Computed values

With r²SCAN, we obtain for Au2V3 (I4/mmm) a softest optical mode frequency at q = 0 (negative if unstable) of 70.57 cm⁻¹. With BLYP, we obtain for SnCsH (Ama2) (remark: doubtful) a hole effective mass mh* harmonically averaged over directions of 1.353 mₑ. With r²SCAN, we obtain for MoNb2Ti (Fm-3m) a C44 of 29.92 GPa, a VRH Poisson's ratio of 0.398, a longitudinal acoustic velocity (polycrystalline average) of 5.380 km s⁻¹, a transverse acoustic velocity vT in polycrystalline form of 2.216 km s⁻¹ and a Debye temperature ΘD from the average sound velocity of 290.6 K. When MoNb2Ti (alloy, Im-3m) is measured, the Debye temperature is 322 K (calorimetric, T^3 term of low-temperature heat capacity). With GGA-PBEsol, we obtain for MoTi3N2 (Imm2) a bulk resistivity at room temperature of 63.7 μΩ-cm. With HISS, we obtain for Cu2LuO4 (I41/a) a net magnetic moment μ of 0.14 μ_B/atom. Calculations on CoScC2 (Amm2) with r²SCAN yield a transverse acoustic velocity vT in polycrystalline form of 4.525 km s⁻¹ and a Debye temperature ΘD from the average sound velocity of 685.1 K. With rev-vdW-DF2, we obtain for RhNi2AgAl4 (P4/mmm) a volume of 13.4 Å³/atom. Calculations on NaCsO2Cl (Cm) with SevenNet-0 (machine-learned potential) (remark: doubtful: it relaxed to a cell whose proportions differ from the given one's by over 8%) yield a formation energy of -1.26 eV per atom. Calculations on VSrNO2 (Ima2) (fixed SrNbNO2 cell) with PET-OMAD-S (machine-learned potential) yield a softest optical mode frequency at q = 0 (negative if unstable) of -280.0 cm⁻¹. With r²SCAN, we obtain for CoTiSi (P-62m) (uniaxial strain ε = +1.2% along [11-20]) a volume of 12.8 Å³/atom. With r²SCAN, we obtain for TiAl (Cmme) a volume of 16.3 Å³/atom. Calculations on Mg2NBr (R-3m) with DFT-LDA yield a formation energy of -1.51 eV per atom. Calculations on Pt4V (I4/m) with GGA-PBEsol yield a C33 of 390.1 GPa, a C44 of 145.0 GPa, a VRH Poisson's ratio of 0.326, a longitudinal acoustic velocity (polycrystalline average) of 4.761 km s⁻¹, a transverse acoustic velocity vT in polycrystalline form of 2.420 km s⁻¹ and a Debye temperature ΘD from the average sound velocity of 330.9 K. With PET-OMat-S+D3(BJ) (machine-learned potential), we obtain for Ga4In2AsP3Sb2 (C2) an arithmetic mean of the Voigt and Reuss shear moduli of 27.79 GPa, an E_Hill of 72.18 GPa, a VRH Poisson's ratio of 0.299, an empirical-model Hv of 4.196 GPa, a longitudinal acoustic velocity (polycrystalline average) of 4.370 km s⁻¹ and a transverse acoustic velocity vT in polycrystalline form of 2.341 km s⁻¹. Calculations on Co2SiGe3 (Pn-3m) with r²SCAN yield a compression modulus of 142 GPa. With MS0, we obtain for La2Ga3C (Imm2) a formation energy of -0.29 eV per atom. Calculations on TiAl3-type Pd3Ta (uniaxial strain ε = +2.4% along [100]) with HSE yield an average DOS within approximately ±0.2 eV of the Fermi level of 0.276 states/eV per atom, a ⟨vF⟩ of 6.794 10⁵ m/s, an energy relative to the unstrained structure of 4.405 meV/atom and a longitudinal stress in uniaxial tension (+) or compression (−) of 3.949 GPa. With GGA-PBEsol, we obtain for Ca2Ge (dicalcium germanide) (Fm-3m) ((001) in-plane biaxial strain of +0.75%) a calculated Eg (direct) of 0.494 eV. With SG4, we obtain for Al2In2As3Sb (R3m) (uniaxial strain ε = +2% along [1-100]) an energy relative to the unstrained structure of 1.933 meV/atom and a longitudinal stress in uniaxial tension (+) or compression (−) of 1.323 GPa. With r²SCAN, we obtain for Cd3MgSe4 (Cm) a mean interatomic distance between cadmium and its 4 nearest neighbouring atoms of 2.655 Å and a mean interatomic distance between magnesium and its 4 nearest neighbouring atoms of 2.584 Å. Calculations on GdGaO3 (R-3c) (on the lattice of GdAlO3) with r²SCAN yield a calculated energy band gap of 4.69 eV. With r²SCAN, we obtain for CuAcTeO6 (P312) (strained +1.2% in shear between [11-20] and [0001]) a net magnetic moment μ of 0.22 μ_B/atom. Calculations on Cd3MgSeTe3 (Pmm2) (uniaxial strain ε = -1% along [010]) with r²SCAN yield a softest optical mode frequency at q = 0 (negative if unstable) of 32.15 cm⁻¹, an average ε∞ of 6.597 and a direction-averaged n(0) of 2.568. With AM05, we obtain for B4N3P (Cm) a hole effective mass mh* harmonically averaged over directions of 0.315 mₑ. With GGA-PBEsol, we obtain for InAsO4 (indium orthoarsenate) (I-4) an arithmetic mean of the Voigt and Reuss shear moduli of 5.91 GPa, an E_Hill of 15.70 GPa, a C11 of 34.47 GPa, a C12 of 5.41 GPa and a C13 of 13.48 GPa. With vdW-DF3-opt1, we obtain for L12 MgAg3 a softest optical mode frequency at q = 0 (negative if unstable) of 102.9 cm⁻¹. Calculations on PtSrTe (I41md) with SCAN+rVV10 yield an average DOS within approximately ±0.2 eV of the Fermi level of 0.222 states/eV per atom. Calculations on Hg5S3Te2 (Imm2) with PET-OMat-S (machine-learned potential) yield an arithmetic mean of the Voigt and Reuss shear moduli of 14.22 GPa, an E_Hill of 38.15 GPa, a VRH Poisson's ratio of 0.342, a longitudinal acoustic velocity (polycrystalline average) of 2.839 km s⁻¹, a transverse acoustic velocity vT in polycrystalline form of 1.392 km s⁻¹ and a Debye temperature ΘD from the average sound velocity of 148.7 K. Calculations on PdAu (C2/m) with EAM (force field) yield a softest optical mode frequency at q = 0 (negative if unstable) of 62.33 cm⁻¹. With HSE, we obtain for SnCo2Mn (Fm-3m) ((001) in-plane biaxial strain of -1.5%) (remark: doubtful) a volume of 14.7 Å³/atom. In experiments on unstrained SnCo2Mn (Fm-3m), the volume is 13.57 Å³/atom (diffraction). With HISS+SOC, we obtain for PbSn3Co2 (Fmm2) (8 GPa) an average DOS within approximately ±0.2 eV of the Fermi level of 0.281 states/eV per atom. Calculations on W5Mo3 (I-4m2) with GGA-PBEsol yield a bulk resistivity at room temperature of 5.8 μΩ-cm.